DFT results

Q: What does AM05 give for a neutral oxygen interstitial defect ($\mathrm{O_{i}}$) in WB$_2$ in R$\bar{3}$m (supercell size: 36 atoms, chemical potential limit: B-rich) (remark: doubtful: it includes the strain energy of another functional's geometry)?
A: The formation energy E$_f$ is 1.12 eV.

Q: What does DFT-HSE06 give for selenium on the oxygen site ($\mathrm{Se_{O}}$) in scheelite-type YVO$_4$ in I4$_1$/a (1 in every 16 substituted)?
A: The a-axis lattice constant is 5.123 angstrom, the cell parameter along the c axis is 11.48 angstrom, the mean distance between the dopant and the closest atom is 2.278 angstrom and the relative change in mean atomic volume is 6.720 %.

Q: What does HISS give for bismuth on the tin site (BiSn) (next to 4 S and 2 Te) in a sheet of Sn$_2$S$_3$Te (1 in every 12 substituted)?
A: The calculated largest spacing between adjacent energy levels near the Fermi level is 0.830 eV and the maximum local spin moment is 0.198 μ_B.

Q: What does DFT (LDA) give for Fe$_3$RuAl$_{12}$ in Amm2 (remark: doubtful: it includes the strain energy of another functional's geometry)?
A: The mixing energy relative to FeAl$_3$ and RuAl$_3$ in the P42/mnm structure is 4.024 meV/atom.

Q: What does r²SCAN+SOC give for a HfTaNb(11$\bar{2}$0) slab in P3m1 (film 4.7 angstroms in thickness) (remark: doubtful: it includes the strain energy of another functional's geometry)?
A: The γ$_{surf}$ is 2.15 J m-2.

Task: estimate the DFT-PBEsol result for a neutral vacancy on the selenium sublattice (VSe) (3-fold site) in Pd$_5$Se$_8$ in I$\bar{4}$m2 (supercell size: 26 atoms, chemical potential limit: Pd-rich).
Answer: formation energy E$_f$ 0.45 eV

Task: estimate the DFT-PBEsol result for rhenium on the nickel site (ReNi) in L12 MnNi$_3$ (1 in every 24 substituted) (remark: doubtful).
Answer: a-axis lattice constant 3.516 angstrom, average bond length at the dopant site (12 nearest neighbors) 2.507 angstrom and relative change in mean atomic volume 1.028 %

Q: What does r²SCAN+rVV10 give for tin on the cobalt site (SnCo) in Mg$_2$CrCo$_3$S$_8$ in R$\bar{3}$m (1 in every 6 substituted) (remark: not the ground state)?
A: The substitutional energy is 0.23 eV.

Q: What does PBEsol+U give for a Ba$_2$CuGe$_2$O$_7$(100) slab in P$\bar{4}$2$_1$m (film 4.2 angstroms in thickness) (remark: doubtful: it includes the strain energy of another functional's geometry)?
A: The γ$_{surf}$ is 0.84 J m-2.

Q: What does DFT-r2SCAN give for Pt$_4$Cu$_5$Ge in P$\bar{1}$?
A: The heat of formation is -0.24 eV/atom.

Q: What does DFT-HSE06 give for a SnTe$_3$(110) slab in P4/mmm (film 18.9 angstroms in thickness)?
A: The DOS near E$_F$ (about ±0.2 eV) is 0.308 states/eV per atom.

Q: What does r²SCAN+SOC give for the (110) surface of TiSe in Pnma (9.0 Å film)?
A: The DOS near E$_F$ (about ±0.2 eV) is 0.764 states/eV per atom.

Task: estimate the DFT-HSE06 result for a neutral lithium interstitial defect ($\mathrm{Li_{i}}$) in Ge$_2$STe in Cc (32 atoms per supercell).
Answer: calculated largest spacing between adjacent energy levels near the Fermi level 0.590 eV and calculated HOMO-LUMO energy gap ΔE$_{HL}$ 0.000 eV

Q: What does DFT-PBEsol give for neutral silver on the copper site (AgCu) (next to 2 Ag, 4 Cu, 2 Ni and 4 Sn) in NiAg$_5$Cu$_6$Sn$_4$ in Pm (32 atoms per supercell)?
A: The DOS near E$_F$ (about ±0.4 eV) is 0.310 states/eV per atom.

Q: What does DFT-r2SCAN give for chlorine on the phosphorus site (ClP) (next to 4 Sc, 4 Ti and 1 Zr) in ScZrTi$_2$P$_2$ in I4mm (1 in every 10 substituted)?
A: The DOS near E$_F$ (about ±0.4 eV) is 0.615 states/eV per atom.

Task: estimate the EV93 result for Ga substituting for Zn in kesterite Cu2ZnGeS4 in I-4 (1 in 4).
Answer: calculated largest spacing between adjacent energy levels near the Fermi level 0.723 eV and calculated HOMO-LUMO energy gap ΔE$_{HL}$ 0.000 eV
Measurements on undoped Cu2ZnGeS4 (I-4) find a band gap of 2.25 eV (single crystal, spectroscopic ellipsometry at room temperature).

Task: estimate the DFT-r2SCAN result for nitrogen on the oxygen site (NO) (4-fold site) in LiScSi$_2$O$_6$ in C2/c (1 in every 24 substituted).
Answer: net spin magnetization integrated over the cell 1 μ_B and maximum local spin moment 0.597 μ_B

Task: estimate the DFT-r2SCAN result for a neutral calcium interstitial ($\mathrm{Ca_{i}}$) in Ca$_2$IrO$_4$ in Cmmm (28 atoms per supercell).
Answer: maximum change in position of a host atom 0.145 angstrom

Task: estimate the DFT-PBEsol result for the (100) surface of Sr3Ga4 in Immm (6.4 Å film).
Answer: DOS near E$_F$ (about ±0.2 eV) 0.816 states/eV per atom

Q: What does DFT-r2SCAN give for a Ba$_3$Pt$_7$Ga$_2$(100) slab in C2/m (film 4.6 angstroms in thickness)?
A: The work function Φ is 3.09 eV.

Task: estimate the DFT (LDA) result for a FeCo$_4$Ni$_4$(001) slab in I4/mmm (film 6.9 angstroms in thickness) (remark: doubtful: it includes the strain energy of another functional's geometry).
Answer: γ$_{surf}$ 3.43 J m-2

Q: What does DFT-HSE06 give for a Ca$_3$Ni$_2$Ga$_3$(010) slab in C2/m (film 10.2 angstroms in thickness) (remark: doubtful)?
A: The DOS near E$_F$ (about ±0.2 eV) is 0.351 states/eV per atom.

Task: estimate the r²SCAN+SOC result for CaPdZn11 in P-1.
Answer: DOS near E$_F$ (about ±0.4 eV) 0.311 states/eV per atom

Task: estimate the HSE06+D3 result for Hf$_2$TiS$_3$Se$_3$ in R3.
Answer: calculated bandgap 0.94 eV